DFT results

According to HSE06, orthorhombic WMo2Nb (space group Ama2) has a theoretical bandgap of 0.00 eV.
At the MACE-MPA-0 (machine-learned potential) level, tetragonal AuPdTi2La (space group I4mm) (remark: without LO-TO splitting) shows an ω_max(Γ) of 191 cm-1.
According to LDA, monoclinic InY2P (space group C2/m) has a D(E) averaged from about 0.4 eV below to about 0.4 eV above E_F of 0.523 states/eV per atom.
At the rVV10 level, rhombohedral tantalum diselenide (space group R-3m) (strained +1.12% in shear between [1-100] and [11-20]) shows a lowest ω_opt(Γ) (< 0 if imaginary) of 134.9 cm-1.
According to PBEsol, rhombohedral Ga4HgP4S (space group R3m) (remark: doubtful) has a static dielectric constant of 14.0.
According to r2SCAN, tetragonal Os2YGeAs (space group I4mm) has a theoretical density of 11.58 g/cm^3, a mean nearest-neighbor separation of 2.592 Å, an a-axis lattice constant of 4.238 Å, a c of 9.847 Å and a mean distance d_avg of the 4 nearest atoms from the Os site of 2.434 Å.
According to PET-OMat-S (machine-learned potential), cubic PbRhTiLi (space group F-43m) (ε_[001] = +0.5%, uniaxial) has a volume of 16.4 Å³ per atom.
According to HSE06, beta-HfMo2O8 (space group C2/c) (+2% biaxial strain in the (001) plane) has an a-axis lattice constant of 11.56 Å, a cell length b of 8.174 Å, a c of 7.464 Å, a theoretical density of 5.643 g/cm^3, a mean nearest-neighbor separation of 1.818 Å and a minimum first-shell distance around Hf of 2.142 Å. Experiment gives HfMo2O8 (C2/c) a = 11.414, b = 7.91, c = 7.439 Å (powder X-ray diffraction, on the paper's own axes).
At the PBEsol+DMFT level, trigonal Ga2AgPd2Y (space group P-3m1) shows a max. long-lived d moment (PM state) of 0.018 Bohr magnetons, a largest instantaneous d-electron local moment of 0.731 Bohr magnetons and a quasiparticle mass enhancement 1/Z of 1.008.
According to PBEsol, rhombohedral Cu2MgSr (space group R3m) (remark: doubtful) has a Drude plasma energy ħω_p along the c axis of 3.765 eV and a ρλ product along [001] of 21.00 10⁻¹⁶ Ω m².
According to PBEsol, tetragonal MgBa2Se2I2 (space group I4/mmm) has a K_0 of 33 GPa.
According to PBEsol+DMFT, orthorhombic NbNa3S2Se2 (space group Fmm2) has a theoretical bandgap of 1.77 eV.
According to r2SCAN, tetragonal Ga3AgSr (space group I4mm) has a theoretical bandgap of 0.00 eV.
According to PBEsol, HfIr2In (space group Fm-3m) (remark: doubtful: the cell is unstable against strain in DFT) has a c11 of 111.5 GPa, a c12 of 274.3 GPa and a c44 of 106.6 GPa.
According to DD-r2SCANH, 3R-tungsten disulfide (under 3 GPa pressure) has a theoretical minimum direct energy gap of 2.445 eV. In the lab, WS2 (3R, R3m) at ambient pressure shows a smallest direct gap of 2.06 eV (77 K, A exciton transition energy, exciton binding not added).
According to r2SCAN, orthorhombic AuCdSr2 (space group Amm2) (cell parameters taken from Sr2MgAu) has an intrinsic resistivity at 300 K of 32.6 micro-ohm cm.